We ran GGA-PBE on antifluorite Li2O ((110) biaxial strain, ε∥ = +3.6%, ε⊥ = 0) and found that its computed smallest direct gap is 4.839 eV.

When MgCdMnO3 [P3m1, no. 156] is calculated with MACE-MPA-0 (machine-learned potential), the K0 is 84 GPa.

We ran SCAN on a 2D sheet of TiPt2S2Se4 (remark: doubtful) and found that its IP is 5.8 eV.

When Fe2PtPdNi4 [Pmmm, no. 47] ((001) plane strained biaxially by -2%) is calculated with GGA-PBEsol, the density of states within about 0.2 eV of the Fermi energy is 0.835 states/eV per atom, the spin polarisation of the electronic states near the Fermi level is -59.91 %, the largest on-site spin moment is 2.955 μB, the strain energy Es is 9.633 meV per atom and the mean in-plane stress σ∥ (positive = tensile) is -6.545 GPa.

When h-BN ((0001) plane strained biaxially by +1.5%) is calculated with non-SCC DFTB+LJ (tight binding), the electron effective mass m* is 0.61 m₀.

We ran PW91 on CuTaS3 [Pnma, no. 62] ((001) plane strained biaxially by +1.2%) and found that its computed smallest direct gap is 0.510 eV. Experiment gives CuTaS3 (Pnma) an optical gap of 1.0 eV (roughly, at an unstated temperature, by diffuse reflectance, on a powder).

We ran r2SCAN+D3(BJ) on Sn2GeSe6 [P-31m, no. 162] ((0001) biaxial strain, ε∥ = +2.4%, ε⊥ = 0) (remark: without LO-TO splitting) and found that its top zone-centre optical mode is 255 cm^-1.

When Mg2YVO6 [Cc, no. 9] is calculated with PET-OMat-S (machine-learned potential) (remark: without LO-TO splitting), the top zone-centre optical mode is 803 cm^-1.